crystal & space group & theory & remark & result & expt. \\
\hline
scheelite-type calcium molybdate & - & r2SCAN+D4 & - & bulk modulus 87 GPa & bulk modulus 80 GPa \\
GdIn$_{3}$ & Pm-3m, cubic & DFT-PBEsol & - & mean atomic volume 24.0 A^3/atom & - \\
niobium pentaiodide & P-1, triclinic & DFT-PBE & - & cell length a 7.638 Å; cell parameter along the b axis 8.145 Å; length of lattice vector c 10.781 Å; unit cell angle ∠(b, c) 109.57 degrees; β 91.14 degrees; interaxial angle gamma 115.73 degrees & a = 7.591, b = 10.322, c = 6.977 Å (X-ray diffraction, on the paper's own axes) \\
alpha-bismuth & - & rVV10, Reuss's bound, as under hydrostatic pressure & - & bulk modulus 32 GPa & bulk modulus 32 GPa (298 K) \\
LiSrBO$_{3}$ & P2$_{1}$/c, monoclinic & r2SCANh & - & mean atomic volume 11.6 A^3/atom & volume 11.64 Å³/atom (diffraction) \\
chromium tribromide & R-3, rhombohedral & revPBE+D3 & D3 may have made this false; without LO-TO splitting & highest optical phonon frequency at Γ 296 cm^-1 & highest zone-centre phonon 278 cm⁻¹ (rhombohedral BiI3 type, single crystal, Raman spectroscopy) \\
spinel manganese thiochromite & - & DFT (LDA) & - & mean atomic volume 16.2 A^3/atom & volume 18.45 Å³/atom (diffraction) \\
rock-salt EuTe & Fm-3m & r2SCAN0 & - & calculated bandgap energy 2.49 eV & band gap 2.0 eV (NaCl type, 4f to 5d(t2g) conduction band) \\